First-principles data

Task: estimate the r2SCAN result for Al_Cd (next to 4 Te) in ordered CdS₀.₂₅Te₀.₇₅ [#25] (1 in 16).
Answer: substitution energy 0.8 eV

Task: estimate the HSE12s+SOC result for the (100) surface of Sc₅GeTe₄ [#87] (9.1 Å film) (remark: doubtful: it includes the strain energy of another functional's geometry).
Answer: surface energy 0.8 J/m2

Task: estimate the HSE12s result for the (11-20) surface of Pd2NiGe4 [R-3m] (7.7 Å film) (remark: doubtful: it includes the strain energy of another functional's geometry).
Answer: surface energy 1.0 J/m2

Task: estimate the r2SCAN+D3(BJ) result for the (10-10) surface of Pd5Zn [P-62m] (16.3 Å film).
Answer: surface energy 2.3 J/m2

Q: What does PBEsol give for Mg12In3Ga [P4/mmm]?
A: The density of states within about 0.4 eV of the Fermi level is 0.411 states/eV per atom.

Q: What does r2SCAN give for the (100) surface of Ca₅LaN₄ [#12] (22.7 Å film)?
A: The mean distance to the nearest neighbour is 2.425 Å, the distance between the film's outermost nuclei is 20.27 Å and the shortest distance between two atoms is 2.368 Å.

Q: What does HISS give for CrRh₂Te₄ [#12]?
A: The density of states within about 0.2 eV of the Fermi level is 0.202 states/eV per atom, the spin polarisation near the Fermi level is 84.81 % and the largest spin moment on one atom is 3.748 μB.

Task: estimate the HSE06 result for a neutral Te vacancy (next to 1 Cd, 1 Hg and 2 Zn) in CdHgZn2Te4 [Amm2] (32-atom cell, from the pure elements) (remark: doubtful: it includes the strain energy of another functional's geometry).
Answer: formation energy 2.1 eV

Q: What does LDA give for the (0001) surface of Mn3Fe [P63/mmc] (11.7 Å film)?
A: The work function is 4.9 eV.

Q: What does r2SCAN give for Pd₁₄PtAu₁₈ [#12]?
A: The density of states within about 0.4 eV of the Fermi level is 0.677 states/eV per atom.

Q: What does HSE06+D3(BJ) give for neutral Cuᵢ in VCl₃ [#162] (24-atom cell) (remark: doubtful)?
A: The computed widest gap near the Fermi level is 1.611 eV.
When VCl3 (R-3) is measured, the band gap is 2.08 eV (film, 1 layer, 4.3 K, scanning tunnelling spectroscopy).

Q: What does r2SCAN give for Al substituting for Co in Co2ZrSi2 [I4/mmm] (1 in 10)?
A: The lattice constant a is 3.727 Å, the lattice constant c is 9.726 Å, the mean distance from the doped site to its 4 nearest neighbours is 2.377 Å and the change in volume per atom is 1.715 %.

Q: What does mBEEF give for Cd_Al in a sheet of MgAl₂Se₄ (1 in 8) (remark: doubtful: it includes the strain energy of another functional's geometry)?
A: The substitution energy is 1.8 eV.

Q: What does MACE-MPA-0 (machine-learned potential) give for neutral V_N (site 1 of 5) in Hf₆Zr₂C₃N₅ [#8] (48-atom cell, from the pure elements)?
A: The formation energy is 3.2 eV.

Q: What does PBEsol give for Y substituting for Zr in ZrMoAl6 [P4/mmm] (1 in 4)?
A: The substitution energy is 1.0 eV.

Task: estimate the PET-OMAD-S (machine-learned potential) result for neutral V_Pd (5-fold site) in LaPd₂GaGe [#129] (30-atom cell, from the pure elements).
Answer: formation energy 1.5 eV